First-principles data

- YBi2FeO6 [R3]: PET-OMat-S (machine-learned potential) (remark: without LO-TO splitting) top zone-centre optical mode 601 cm-1
- SnSiC2 [P-4m2], -3% biaxial strain in the (110) plane: MACE-MPA-0 (machine-learned potential) (remark: without LO-TO splitting) top zone-centre optical mode 664 cm-1
- HfSiTe, 2D slab, +0.5% equibiaxial in-plane strain: DFT-PBEsol (remark: without LO-TO splitting) top zone-centre optical mode 320 cm-1
- InCuAl2O4 [P-6m2], on the lattice of InCuGa2O4: DFT-PBE (remark: without LO-TO splitting) top zone-centre optical mode 663 cm-1
- zinc-blende CdTe [F-43m], -1.6% uniaxial strain along [001]: DFT-PBE (remark: without LO-TO splitting) top zone-centre optical mode 133 cm-1; vs measured: unstrained CdTe (F-43m): highest zone-centre phonon 141 cm⁻¹ (Raman scattering)
- GaSb, -1.6% uniaxial strain parallel to [001]: PET-OMat-S (machine-learned potential) (remark: without LO-TO splitting) top zone-centre optical mode 214 cm-1; vs measured: unstrained GaSb (zinc blende, F-43m): highest zone-centre phonon 225.6 cm⁻¹ (Raman scattering)
- δ-TiH2 [Fm-3m], -2.25% isotropic strain within the (110) plane: PET-OMat-S (machine-learned potential) (remark: without LO-TO splitting) top zone-centre optical mode 1315 cm-1
- Al4PAs3 [Pmm2]: DFT-PBEsol (remark: without LO-TO splitting) top zone-centre optical mode 413 cm-1
- BN, sheet: DFT-PBEsol (remark: without LO-TO splitting) top zone-centre optical mode 1365 cm-1
- NaCl-type InP, in the InAs lattice: DFT-PBEsol (remark: without LO-TO splitting) top zone-centre optical mode 108 cm-1; vs measured: unstrained InP (zincblende, F-43m): highest zone-centre phonon 308.2 cm⁻¹ (4.2 K, quoted from earlier work)
- wurtzite InSb, (10-10) in-plane biaxial strain of +2%, no out-of-plane cell relaxation: PET-MAD-S 1.6 (machine-learned potential) (remark: without LO-TO splitting) top zone-centre optical mode 168 cm-1; vs measured: unstrained InSb (F-43m): highest zone-centre phonon 184.8 cm⁻¹
- B2 CoFe, -1% uniaxial strain parallel to [110]: DFT-PBE (remark: without LO-TO splitting) top zone-centre optical mode 245 cm-1